DFT results

Ti2ZrHfS8 (space group Cmm2, No. 35), biaxially strained by -1% in the (001) plane / DFT-PBE (remark: doubtful: the gap is so narrow that the bands may be crossed or inverted) / computed electronic band gap: 0.09 eV
Cr2SbBi (space group P-6m2, No. 187) / PET-OMat-S (machine-learned potential) / formation energy per atom: 0.27 eV per atom
SnCdCu2O4 (space group P-3m1, No. 164) / DFT-r2SCAN / magnetic moment: 0.08 Bohr magnetons per atom
InAg4 (space group P-6m2, No. 187), ε_biax = +3.6% in the (0001) plane, all other strains zero / DFT-r2SCAN / electronic DOS in a window of about ±0.2 eV centered on the Fermi energy: 0.253 states/eV per atom
Cu3Sr2O4Cl2 (space group I4/mmm, No. 139) / DFT (LDA) / atomic volume: 16.0 Å³ per atom [measured: volume = 17.07 Å³/atom (diffraction)]
MgPbSSe (space group Pmm2, No. 25) / DFT-PBEsol (remark: doubtful) / harmonic average of the effective mass of holes over crystal directions: 0.504 m₀
Al2InScO6 (space group P-3m1, No. 164) / DFT-r2SCAN / wavenumber of the lowest-lying optical phonon at the Brillouin zone centre (negative if imaginary): 115.5 1/cm
ZrVN2 (space group P-3m1) / DFT-PBEsol / D_calc: 6.869 g/cm³ / mean nearest-neighbor separation: 2.136 Å / lattice parameter a: 2.937 Å / c: 5.508 Å / average nearest-neighbor distance at the 6-coordinate V site: 2.084 Å
hcp Hf (space group P63/mmc) / PET-OMat-S (machine-learned potential) / atomic volume: 22.4 Å³ per atom [measured: volume = 22.38 Å³/atom (diffraction)]
PbSiGe2 (space group P-4m2, No. 115) / DFT-r2SCAN (remark: doubtful) / electronic DOS in a window of about ±0.2 eV centered on the Fermi energy: 0.052 states/eV per atom
VNb3TaN5 (space group Cm, No. 8), biaxially strained by -1.2% in the (001) plane / DFT-r2SCAN / atomic volume: 10.3 Å³ per atom
AlGaIn2S6 (space group R3, No. 146) / MACE-MPA-0 (machine-learned potential) / wavenumber of the lowest-lying optical phonon at the Brillouin zone centre (negative if imaginary): 56.29 1/cm
In2GaAlSe6 (space group R3) / DFT-PBE / formation energy per atom: -0.52 eV per atom
NbTaLi2O6 (space group C2/c, No. 15) / DFT-PBE / atomic volume: 12.5 Å³ per atom
Hf2WTa4C7 (space group Cm, No. 8) / WC / electronic DOS in a window of about ±0.4 eV centered on the Fermi energy: 0.275 states/eV per atom
MgZn5O6 (space group P-3m1), -1% uniaxial strain along [11-20] / DFT-PBE / atomic volume: 10.1 Å³ per atom